Computed values

PBE0 predicts that polar orthorhombic HfO2 (Pca21) has a computed band gap of 6.80 eV. Measurements on HfO2 (phase not stated) find a band gap of 5.5 eV (bulk).
DFT-PBEsol predicts that ScBN2 (P3m1) has a computed smallest direct gap of 1.955 eV.
DFT-PBE gives Hf5C2N3 (R-3m) ((0001) plane strained biaxially by +2.4%) a lattice constant a of 3.321 Å, a lattice constant c of 39.08 Å, a density of 12.79 g/cm³, a mean distance to the nearest neighbour of 2.303 Å, a shortest distance from Hf to its first shell of neighbours of 2.286 Å and a longest distance from Hf to its first shell of neighbours of 2.355 Å.
DFT-PBE predicts that ordered ScIn0.5Ga0.5O3 (P-3m1) has a hole mass (harmonic mean over directions) of 0.665 m_e.
optB88-vdW predicts that TaNb2P3 (Immm) has a volume of 16.5 Å³/atom.
DFT-r2SCAN gives AgC6 (P6/mmm) a density of states within about 0.2 eV of the Fermi level of 0.119 states/eV per atom.
RPBE gives LaLuO3 (P-3m1) (remark: doubtful: it includes the strain energy of another functional's geometry) a formation energy of -3.25 eV/atom.
DFT-PBEsol predicts that HgPb2Sn (Cm) (pressurized to 4.5 GPa) has a density of states at the Fermi level of 0.464 states/eV per atom and a mean Fermi velocity of 10.98 10⁵ m/s.
vdW-DF-cx gives ordered CuIn0.75Al0.25O2 (C2/m) (remark: doubtful: it includes the strain energy of another functional's geometry) a formation energy of -1.40 eV/atom.
MACE-MPA-0 (machine-learned potential) predicts that fluorite-type ScH2 has a formation energy of -0.74 eV/atom. When it is measured, the formation enthalpy is -200 kJ/mol, or -0.691 eV/atom.
AM05+SOC gives SnPb2S3 (I4/mmm) (uniaxial strain ∥ [001]: +1.5%, transverse dimensions constant) an energy relative to the unstrained cell of 2.271 meV/atom and a uniaxial stress, positive in tension of 1.904 GPa.
DFT-r2SCAN gives ordered Hf0.75Ti0.25O2 (I-42m) ([110] axis strained uniaxially by +2.4%) a lattice constant a of 4.999 Å, a lattice constant c of 10.36 Å, a density of 9.135 g/cm³, a mean distance to the nearest neighbour of 1.968 Å, a shortest distance from O to its first shell of neighbours of 1.840 Å and a longest distance from O to its first shell of neighbours of 2.242 Å.
DFT-PBEsol predicts that VMoCo2Si2 (Pmn21) ((001) plane strained biaxially by +1.5%) has a lattice constant a of 3.581 Å, a lattice constant b of 6.065 Å, a lattice constant c of 6.744 Å, a density of 7.276 g/cm³, a mean distance to the nearest neighbour of 2.329 Å and a shortest distance from V to its first shell of neighbours of 2.527 Å.
DFT-PBE predicts that hexagonal ZnSe ([0001] axis strained uniaxially by +0.5%) has a volume of 23.6 Å³/atom. In the lab, unstrained ZnSe (P63mc) shows a volume of 22.39 Å³/atom (diffraction).
DFT (LDA) gives a 2D sheet of HfSnSSe3 a density of states within about 0.2 eV of the Fermi level of 0.211 states/eV per atom.
Tersoff (force field) predicts that 21R-SiC ([1-100] axis strained uniaxially by -0.75%) has an energy relative to the unstrained cell of 0.895 meV/atom and a uniaxial stress, positive in tension of -3.797 GPa.
rev-vdW-DF2 predicts that NbW2TiSe8 (Pmm2) has a density of states within about 0.4 eV of the Fermi level of 0.556 states/eV per atom.
r2SCAN+D3(BJ)-ATM gives ZrSn3S8 (R-3m) (uniaxial strain ∥ [0001]: +1.6%, transverse dimensions constant) an electron effective mass of 0.46 m_e.
rev-vdW-DF2 gives PbAs2S2Te2 (R3m) a formation energy of -0.03 eV/atom.
r2SCAN+D3(BJ) gives In5Ga3Se5S3 (Pm) (+3% biaxial strain in the (001) plane, other dimensions held) a mean distance to the nearest neighbour of 2.522 Å, a shortest distance from Ga to its first shell of neighbours of 2.377 Å and a longest distance from Ga to its first shell of neighbours of 2.639 Å.
DFT-PBEsol gives a 2D sheet of TaSe2 (remark: without LO-TO splitting) a highest zone-center phonon of 260 cm-1.
rSCAN predicts that LaFe3B4O12 (R32) ((0001) plane strained biaxially by +1.5%) (remark: not the ground state; doubtful) has a hole mass (harmonic mean over directions) of 2.538 m_e.
PET-OMAD-S (machine-learned potential) predicts that YTaO4 (C2/m) (-2% uniaxial strain along [100]) has a volume of 15.0 Å³/atom. In experiments on unstrained YTaO4 (P2/c), the volume is 12.21 Å³/atom (diffraction).
SevenNet-0 (machine-learned potential) gives HgI (Fm-3m) (remark: doubtful: it includes the strain energy of another functional's geometry) an energy relative to the I4/mmm structure of 217.0 meV/atom.